Computed values

* ScNiC2 (space group Amm2), on the lattice of LaNiC2: DFT (PBEsol) density of states within about 0.2 eV of the Fermi energy 0.408 states/eV per atom, average Fermi velocity 3.070 10⁵ m/s
* orthorhombic Sr4NiPtCu2P4 (space group Imm2), (001)-plane biaxial strain: +2%, cell clamped out of plane: HSE06 hybrid DFT strain energy Es 8.788 meV per atom, average in-plane stress (tensile positive) 3.240 GPa
* Ca2SiO4 (space group P21/m): r2SCAN meta-GGA (remark: without LO-TO splitting) highest-frequency Γ mode without LO–TO splitting 975 cm^-1
* rhombohedral Mg2Ni3In (space group R-3m): r2SCAN+rVV10 heat of formation -0.12 eV per atom
* monoclinic As4Se3Te3 (space group Cm): PET-OMat-S+D3(BJ) (machine-learned potential) (remark: without LO-TO splitting) highest-frequency Γ mode without LO–TO splitting 233 cm^-1
* WVC (space group P-3m1): r2SCAN meta-GGA density of states within about 0.2 eV of the Fermi energy 0.457 states/eV per atom, Drude plasma energy ħω_p averaged over directions 5.228 eV, ab-plane unscreened plasma frequency 4.999 eV, c-axis Drude plasma frequency 5.658 eV, product of resistivity and electron mean free path, averaged over directions 9.832 10⁻¹⁶ Ω m², (ρλ)_ab 10.36 10⁻¹⁶ Ω m²
* orthorhombic HgZn3Se3Te (space group Pmm2): r2SCAN meta-GGA electron band mass 0.08 mₑ
* Y4Al3GaO12 (space group P-1): DFT-LDA (remark: doubtful: it includes the strain energy of another functional's geometry) enthalpy of mixing ΔH_mix from the Pnma end members YGaO3 and YAlO3 5.547 meV per atom
* tetragonal Ca4Pt2FeNiN2 (space group I4/mmm): MACE-MPA-0 (machine-learned potential) (remark: without LO-TO splitting) highest-frequency Γ mode without LO–TO splitting 764 cm^-1
* hexagonal Sr2Cu2SiGe (space group P-6m2): mBEEF volume 23.2 Å³ per atom
* rhombohedral Mg3Ti2 (space group R-3m), cell parameters taken from Mg3Hf2: TM density of states within about 0.2 eV of the Fermi energy 0.770 states/eV per atom
* monoclinic HfPd (space group P2_1/m): r2SCAN meta-GGA volume 18.5 Å³ per atom
* hexagonal NbIrLi (space group P-62m): r2SCAN meta-GGA heat of formation -0.26 eV per atom
* cubic Ba2LuPO6 (space group Fm-3m), (001) plane strained biaxially by -0.8%: optPBE-vdW lowest zone-center optical phonon frequency (negative if imaginary) 135.1 cm^-1
* ScGe2BiSe5 (space group P3m1): r2SCAN+rVV10 unit-cell edge length a 3.889 angstrom, length of lattice vector c 17.41 angstrom, theoretical density 5.785 g/cm^3, mean distance to the closest neighbouring atom 2.675 angstrom
* trigonal CsSrTlCl6 (space group P312): HSE06 hybrid DFT theoretical VBM–CBM gap 3.84 eV
* monoclinic Ta5Pt (space group C2/m): HSE06 hybrid DFT (remark: without LO-TO splitting) highest-frequency Γ mode without LO–TO splitting 191 cm^-1
* tetragonal K2WO4 (space group I-42m): DFT (PBEsol) (remark: without LO-TO splitting) highest-frequency Γ mode without LO–TO splitting 921 cm^-1; vs measured: K2WO4 (C2/m): highest zone-centre phonon = 927 cm⁻¹ (powder, Raman spectroscopy)
* monoclinic RbCsAgAu3P2 (space group Cm): PET-OMat-S (machine-learned potential) transverse wave speed cT in a polycrystalline solid 0.799 km/s, θD^el 83.29 K
* rhombohedral B6C (space group R-3m): DFT (PBEsol) lowest zone-center optical phonon frequency (negative if imaginary) 419.7 cm^-1
* monoclinic SrLaAu2Sn2 (space group C2/m): WC theoretical VBM–CBM gap 0.00 eV
* cubic HfAuAl (space group F-43m): DFT (PBEsol) volume 20.1 Å³ per atom
* anatase TiO2 (space group I4_1/amd): r2SCAN+D3(BJ)-ATM (remark: without LO-TO splitting) highest-frequency Γ mode without LO–TO splitting 635 cm^-1; vs measured: highest zone-centre phonon = 639 cm⁻¹ (anatase, powder, Raman)
* L1₂-ordered Pt3Ag: vdW-DF3-opt2 (remark: without LO-TO splitting) highest-frequency Γ mode without LO–TO splitting 200 cm^-1